Simulation summary

formula; space group; system; lab value; method; remark; result
Y₈AsP₃Sb₄; I4/mmm; -; -; r2SCAN+SOC; -; computed electronic band gap 0.00 eV
C₅H₁₃Cl₃N₂Mg; P2₁; -; -; LDA; -; hole eff. mass (directional harmonic avg.) 5.108 m_0
Pd₆Ba₂SiAs; R3̄m; -; -; PBEsol; -; lowest optical-branch frequency at the BZ center (negative for an imaginary mode) 47.23 cm^-1
FeAcLiH₆; P3m1; -1% uniaxial strain along [0001]; -; HSE06; -; mean strain normal to the load axis 0.235 %
SnTi₄Sb; P6̄m2; -; -; MS2; doubtful: it includes the strain energy of another functional's geometry; ΔEf -0.44 eV atom⁻¹
NiFe₃; Cmmm; -; -; EAM (force field); doubtful: it relaxed to a cell whose proportions differ from the given one's by over 8%; "Voigt–Reuss–Hill shear modulus 61.03 GPa; polycrystalline Young's modulus (Hill) 162.1 GPa; energy relative to the R3̄m phase 4.11 meV atom⁻¹; Voigt-Reuss-Hill Poisson ratio ν_VRH 0.328; longitudinal sound velocity vl (polycrystalline) 5.439 km s⁻¹; shear sound speed (polycrystalline) 2.753 km s⁻¹"
CuSn2O3; P4mm; +0.75% uniaxial strain along [110]; -; rev-vdW-DF2; -; "electronic DOS in a window of about ±0.4 eV centered on the Fermi energy 0.303 states/eV per atom; strain energy 0.392 meV atom⁻¹; σ (uniaxial, tension positive) 1.221 GPa"
Hg₅SeTe₄; I4̄m2; -; -; Stillinger-Weber (force field); without LO-TO splitting; highest-frequency Γ mode without LO–TO splitting 201 cm^-1
PtNi3; I4/mmm; spins ferromagnetic; -; RPA@PBEsol; doubtful: it includes the strain energy of another functional's geometry; ΔEf -0.09 eV atom⁻¹
Bi₃SnGaZn; Imm2; -; -; N12; -; electronic DOS in a window of about ±0.2 eV centered on the Fermi energy 0.158 states/eV per atom
Mg₃Ir₄Si; I4/mmm; -; -; HSE06; -; "electronic DOS in a window of about ±0.2 eV centered on the Fermi energy 0.218 states/eV per atom; Voigt–Reuss–Hill shear modulus 112.1 GPa; polycrystalline Young's modulus (Hill) 282.2 GPa; elastic stiffness coefficient c11 360.7 GPa; elastic stiffness coefficient c12 122.1 GPa; elastic stiffness coefficient c13 121.0 GPa"
Ru₂CuNi₂Co₂; Pm; -; -; r2SCAN; -; "lattice parameter a 4.474 Å; cell parameter along the b axis 2.558 Å; c-axis lattice parameter 14.61 Å; mass density 9.994 g cm⁻³; avg. NN distance rNN 2.500 Å; cell angle beta (conventional cell) 95.22 degrees"
Ir₄Fe₅; I4/mmm; +2.4% shear strain between [110] and [001]; -; HSE06; not the ground state; computed electronic band gap 0.00 eV
SnHfS₂Te₂; P3̄m1; -; -; LDA; -; mean atomic volume 24.2 Å^3/atom
AcLi₃As₂; P3̄m1; -; -; PBEsol; doubtful; "average ε∞ 13.30; polarization-averaged long-wavelength refractive index 3.647"
Ga₃In₂P₅; Cm; -; Ga0.6In0.4P (alloy, F-43m): optical gap = 1.85 eV (approximate, 3.5-4 nm film made by ion implantation on GaP(111), optical absorption); HSE06; -; computed minimum direct energy gap 2.053 eV
Ni₅Si; Cmmm; spins ferromagnetic; -; PBEsol; -; ΔEf -0.33 eV atom⁻¹
MnNb₄; I4/m; on the lattice of V4Mn; -; BEEF-vdW; -; electronic DOS in a window of about ±0.2 eV centered on the Fermi energy 0.631 states/eV per atom
CrS; P6₃/mmc; +2.4% biaxial strain in the (0001) plane, other dimensions held; -; LDA; -; magnetization M 0.00 μB/atom
C₁₄H₂₀CuF₁₂N₂O₂; P2/c; at 1.5 GPa; C14H20CuF12N2O2 (P2/c) at ambient pressure: volume = 10.31 Å³/atom (295 K, diffraction); r2SCAN+D3(BJ); -; mean atomic volume 8.6 Å^3/atom
Sr2MgH6; P-3m1; -; -; PBEsol; doubtful; average electron effective mass 0.40 m_0
Zn₆CuIr; Pmm2; -; -; HISS; -; mean atomic volume 13.7 Å^3/atom
AlNb₂C MAX phase; P6₃/mmc; +1.2% shear strain between [1-100] and [11-20]; unstrained AlNb2C (MAX phase, P63/mmc): band gap = 0 eV (a metal, no gap); optPBE-vdW; -; computed electronic band gap 0.00 eV
IrCuMo₄WTa; Pmm2; -; -; r2SCAN+SOC; doubtful: the average over energy may be far from the value at the Fermi level itself, and can even change the other way; electronic DOS in a window of about ±0.2 eV centered on the Fermi energy 1.031 states/eV per atom
Sn₃InAu₁₀Co₂; Cm; spins ferromagnetic; -; HSE06; doubtful: it relaxed to a cell whose proportions differ from the given one's by over 8%; magnetization M 0.24 μB/atom
CuPtW₆; P4/mmm; -; -; MACE-MPA-0 (machine-learned potential); -; "elastic stiffness coefficient c44 91.24 GPa; Voigt-Reuss-Hill Poisson ratio ν_VRH 0.391; longitudinal sound velocity vl (polycrystalline) 4.429 km s⁻¹; shear sound speed (polycrystalline) 1.878 km s⁻¹; Debye temperature from elastic wave velocities 254.7 K"
cubic SrSnO3; Pm-3m; -1.5% biaxial strain in the (111) plane; -; rigid-ion Morse (force field); -; "strain energy 5.886 meV atom⁻¹; mean in-plane stress σ∥ (positive = tensile) -4.764 GPa"
TiMgN₂; R3̄m; -; -; r2SCAN; -; computed minimum direct energy gap 1.718 eV
FePO; P2₁/c; -; -; r2SCAN; doubtful: the cell is unstable against strain in DFT; bulk modulus B 170 GPa
Mn4Co8Sn3Si; R-3m; -; -; r2SCAN; -; mean atomic volume 12.6 Å^3/atom
AgCu4NiAl2; Pm; on the lattice of AgCu4NiSn2; -; r2SCAN; -; electronic DOS in a window of about ±0.2 eV centered on the Fermi energy 0.395 states/eV per atom
Ni₄Co₃Hf₂; C2/m; -2.4% biaxial strain in the (010) plane, other dimensions held; -; PBEsol+DMFT; -; "largest long-lived d-shell local moment in the paramagnetic state 0.441 μ_B; largest equal-time local magnetic moment of any d shell 1.484 μ_B; quasiparticle mass renormalisation 1.652"